When NbRuO₄ [Cmmm] is calculated with PBEsol, the lattice parameter a is 6.497 Å, the cell parameter along the b axis is 6.597 Å, the unit cell dimension c is 3.092 Å, the density is 6.464 g/cm³, the nearest-neighbor distance averaged over all atoms is 1.997 Å and the average distance from Ru to its 6 nearest neighbors is 1.997 Å.

When Au at the Pd position in Al₆ZnPd [Pmmm] (16.7% Au doping) is calculated with PBEsol, the lattice parameter a is 2.833 Å, the cell parameter along the b axis is 5.664 Å, the unit cell dimension c is 7.719 Å, the average distance from the dopant site to its 12 nearest neighbors is 2.770 Å and the lattice volume change on a per-atom basis is 0.464 %.

We ran PBE on Cl at the Te position in ordered Cd₀.₅Hg₀.₅Se₀.₅Te₀.₅ [Pmm2] (12.5% Cl doping) and found that its lattice parameter a is 4.549 Å, its cell parameter along the b axis is 4.560 Å, its unit cell dimension c is 6.501 Å, its average distance from the dopant site to its 4 nearest neighbors is 3.099 Å and its lattice volume change on a per-atom basis is 1.001 %.

When ZrHf₇CN₇ [P1] is calculated with PBEsol, the lattice parameter a is 3.145 Å, the cell parameter along the b axis is 5.443 Å and the unit cell dimension c is 11.27 Å.

When N at the O position (site 1 of 5) in TaScBa₂O₆ [Pmm2] (on 1 of 24 sublattice sites) is calculated with PBEsol, the lattice parameter a is 4.104 Å, the cell parameter along the b axis is 8.264 Å, the unit cell dimension c is 4.084 Å, the average distance from the dopant site to its 2 nearest neighbors is 1.973 Å and the lattice volume change on a per-atom basis is 0.223 %.

We ran r2SCAN on Cd₆S₅Se [Cm] and found that its lattice parameter a is 21.80 Å, its cell parameter along the b axis is 4.196 Å, its unit cell dimension c is 6.825 Å and its lattice angle β of the conventional cell is 90.02 °.

When Al at the Si position (site 2 of 2) in SnSi₂Ge₃ [P3m1] (on 1 of 8 sublattice sites) is calculated with PBEsol, the lattice parameter a is 4.054 Å, the unit cell dimension c is 10.03 Å, the average distance from the dopant site to its 4 nearest neighbors is 2.468 Å and the lattice volume change on a per-atom basis is 0.532 %.

We ran PBEsol on A15 Nb₃Ge and found that its lattice parameter a is 5.100 Å. When Nb3Ge (Pm-3n) is measured, a = 5.143 Å (A15, CVD, unirradiated, about 76 at% Nb, X-ray diffraction).

We ran PBEsol on ordered CdS₀.₂₅Se₀.₂₅Te₀.₅ [Cm] and found that its lattice parameter a is 14.62 Å, its cell parameter along the b axis is 4.401 Å, its unit cell dimension c is 7.623 Å, its density is 5.608 g/cm³, its nearest-neighbor distance averaged over all atoms is 2.626 Å and its lattice angle β of the conventional cell is 100.0 °.

We ran PBEsol on Ti at the Ta position (site 3 of 3) in Mo₃WTa₃ [R3m] (1-in-12 doping, with -2.25% equibiaxial strain parallel to (0001)) and found that its lattice parameter a is 4.400 Å, its unit cell dimension c is 19.88 Å, its average distance from the dopant site to its 14 nearest neighbors is 2.917 Å and its lattice volume change on a per-atom basis is -0.332 %.

When Cd substituting for Li in LiAgIn2Te4 [I-4] (1 in 4) is calculated with PBEsol, the lattice parameter a is 6.458 Å, the unit cell dimension c is 12.78 Å, the average distance from the dopant site to its 4 nearest neighbors is 2.828 Å and the lattice volume change on a per-atom basis is 1.831 %.

When Zn₅MgO₆ [P1] is calculated with PBE, the lattice parameter a is 3.292 Å, the cell parameter along the b axis is 5.280 Å and the unit cell dimension c is 8.688 Å.

When Ge substituting for V in GaVC2 [R3m] (1 in 7) is calculated with PBE, the lattice parameter a is 3.307 Å, the unit cell dimension c is 15.87 Å, the average distance from the dopant site to its 4 nearest neighbors is 2.014 Å and the lattice volume change on a per-atom basis is 0.679 %.

We ran PBE on Ta substituting for Hf in HfPdSi [Pnma] (25% Ta) and found that its lattice parameter a is 6.544 Å, its cell parameter along the b axis is 3.868 Å, its unit cell dimension c is 7.568 Å, its average distance from the dopant site to its 15 nearest neighbors is 3.018 Å and its lattice volume change on a per-atom basis is -1.819 %.

When a sheet of CuTe is calculated with PBE, the lattice parameter a is 3.247 Å, the cell parameter along the b axis is 4.054 Å and the out-of-plane distance between the outermost atoms is 3.840 Å.

When Ga-I (at a (100) biaxial strain of +2.4%) is calculated with PBE (remark: doubtful), the lattice parameter a is 4.506 Å. Experimentally, Ga (Cmce) has a = 4.511, b = 7.645, c = 4.517 Å (diffraction, on the paper's own axes).

When P at the O position (site 1 of 3) in Ti₂LaKO₆ [Amm2] (8.33% P doping) is calculated with PBE, the lattice parameter a is 8.154 Å, the cell parameter along the b axis is 5.892 Å, the unit cell dimension c is 5.892 Å, the average distance from the dopant site to its 2 nearest neighbors is 2.516 Å and the lattice volume change on a per-atom basis is 13.72 %.

When a sheet of Ga2SSe is calculated with r2SCAN, the lattice parameter a is 3.682 Å, the nearest-neighbor distance averaged over all atoms is 2.399 Å, the out-of-plane distance between the outermost atoms is 4.660 Å and the average distance from S to its 3 nearest neighbors is 2.361 Å.

When Zn substituting for In in InGaAl3N5 [R3m] (1 in 4) is calculated with PBE, the lattice parameter a is 3.192 Å, the unit cell dimension c is 39.70 Å, the average distance from the dopant site to its 4 nearest neighbors is 2.018 Å and the lattice volume change on a per-atom basis is -1.693 %.

We ran PBEsol on Al₂GaSb₃ [Imm2] and found that its lattice parameter a is 4.348 Å, its cell parameter along the b axis is 13.05 Å and its unit cell dimension c is 6.150 Å.

We ran PBE on ordered Sc₀.₇₅In₀.₂₅N [P2₁/m] and found that its lattice parameter a is 5.576 Å, its cell parameter along the b axis is 3.239 Å, its unit cell dimension c is 10.70 Å, its density is 5.328 g/cm³, its nearest-neighbor distance averaged over all atoms is 2.250 Å and its lattice angle β of the conventional cell is 99.64 °.

When LaAlH6 [R-3m] is calculated with PBEsol, the lattice parameter a is 6.427 Å and the unit cell dimension c is 6.246 Å. Experimentally, LaAlH6 (R-3m) has a = 6.514, c = 6.327 Å (synchrotron powder XRD).

We ran r2SCAN on ordered MgSn₀.₅Si₀.₅N₂ [Pc] and found that its lattice parameter a is 5.237 Å, its cell parameter along the b axis is 6.725 Å and its unit cell dimension c is 5.543 Å.

We ran PBEsol on W at the Mo position in MoN [Amm2] (biaxial ε∥ = -3% on (101̄0), 25% W) and found that its lattice parameter a is 2.741 Å, its cell parameter along the b axis is 2.759 Å, its unit cell dimension c is 5.050 Å, its average distance from the dopant site to its 6 nearest neighbors is 2.127 Å and its lattice volume change on a per-atom basis is 0.308 %.